When Y₄InAl in P6̄m2, hexagonal (same cell size and shape as Sc₄InAl) is calculated with HSE06 hybrid DFT, the lowest optical phonon at the zone centre (negative if imaginary) is 75.15 cm⁻¹.
Measurements on unstrained CdTe (F-43m) find a highest zone-centre phonon of 141 cm⁻¹ (Raman scattering). When cinnabar CdTe in P3121 (+1.2% biaxial strain in the (10-10) plane) is calculated with Stillinger-Weber (force field) (remark: without LO-TO splitting), the top optical phonon is 141 cm⁻¹.
We ran HSE06 hybrid DFT on HgPd₂Cu₃ in P3̄m1, trigonal and found that its volume is 14.3 Å³ per atom.
We ran AM05 on NbPdSi in I4mm, tetragonal and found that its calculated band gap is 0.00 eV.
When AlFBrI in R3m, rhombohedral (same cell size and shape as ScFBrI) is calculated with SevenNet-l3i5+D3(BJ) (machine-learned potential), the lowest optical phonon at the zone centre (negative if imaginary) is -226.7 cm⁻¹.
When BaSr₂O₃ in P3̄m1, trigonal is calculated with PET-OMat-S (machine-learned potential), the lowest optical phonon at the zone centre (negative if imaginary) is 65.68 cm⁻¹, the mean lattice thermal conductivity at 300 K is 3.340 W/(m K), the lattice thermal conductivity across the c axis at 300 K is 3.588 W/(m K), the lattice thermal conductivity along the c axis at 300 K is 2.843 W/(m K) and the mean lattice thermal conductivity at 300 K with a single isotope of each element is 3.346 W/(m K).
When CdCN₂ in C2/m, monoclinic is calculated with GGA-PBEsol, the shear modulus (Hill average) is 24.26 GPa, the Young's modulus (Hill average) is 67.24 GPa, the Poisson's ratio (Hill average) is 0.386, the longitudinal speed of sound in a polycrystal is 5.202 km/s, the transverse speed of sound in a polycrystal is 2.242 km/s and the elastic Debye temperature is 319.8 K.
We ran optB88-vdW on SrCr₂C₂ in I4/mmm, tetragonal and found that its volume is 14.1 Å³ per atom.